We ran HSE06+D3 on chromium(II) chloride (space group C2/m) and found that its largest atomic moment is 3.43 μB, its magnetisation is 0.00 T and its lead of parallel spins over the best other order is -22 meV per magnetic atom. In experiments on CrCl2 (distorted rutile, Pnnm), the ordered moment is 3.86 μB (for Cr).
We ran r2SCAN on IrGeAs (space group Pmn21) and found that its formation energy is -0.4 eV/atom.
We ran r2SCAN on SmCdSn (space group P63/mmc) and found that its formation energy is -0.6 eV/atom.
When Ge in Si(001) under +1.6% strain exposed to Cl at Δμ_Cl = −0.05 eV is calculated with r2SCAN, the surface energy is 0.427 J/m², the clearing potential is -1.01 eV and the distance to a phase boundary is 0.96 eV.
When spinel cadmium orthosilicate is calculated with r2SCAN, the magnetic moment is 0.0 μB/atom.
We ran r2SCAN on AlN: AlN with 1 O and 2 Si added, and 2 Al removed, in charge state −2, structure 1dd866 and found that its energy from the start is -2.60 eV.
We ran r2SCAN on ThAgAu2 (space group P6_3/mmc) and found that its density is 13.69 g/cm³, its energy above competing phases is 22 meV/atom, its cohesive energy is 4.47 eV/atom and its states at Fermi level is 0.70 per eV per atom.
When marcasite-type FeP2 (space group Pnnm) is calculated with r2SCAN, the density is 5.18 g/cm³, the energy above competing phases is -37 meV/atom and the cohesive energy is 4.25 eV/atom. In the lab, it shows a density of 5.107 g/cm³ (loellingite, 298 K).
When Si: the Si(001) surface with 2 Ge and 3 H added, structure 27cd29 is calculated with PBEsol, the energy from the start is 0.02 eV.
We ran r2SCAN on the (110) face of thorium monotelluride (space group Pm-3m) and found that its surface energy is 0.9 J/m2.
When TaVO5 (space group P2_1/c) is calculated with r2SCAN+rVV10, the formation energy is -2.8 eV/atom.
We ran r2SCAN+rVV10 on the (100) face of Au2Al (space group Fm-3m) and found that its surface energy is 1.2 J/m2.
We ran PBEsol on dinickel silicide (space group Pnma) (compare: mixture) and found that its volume in PBEsol is 10.61 Å³ per atom and its formation energy in PBEsol is -0.625 eV per atom. Experimentally, it has a volume of 10.92 Å³/atom (diffraction) and a formation enthalpy of -34.1 kcal/mol (orthorhombic, 298 K).
When TlSbO2 (space group P2_1/m) is calculated with HSE06, the theoretical band gap is 2.9 eV.
When cubic perovskite RbHgF3 (space group Pm-3m) is calculated with r2SCAN, the formation energy is -2.2 eV/atom.
When KIr2Si2 (space group I4/mmm) is calculated with r2SCAN, the density is 8.60 g/cm³, the cohesive energy is 5.44 eV/atom and the states at Fermi level is 0.40 per eV per atom.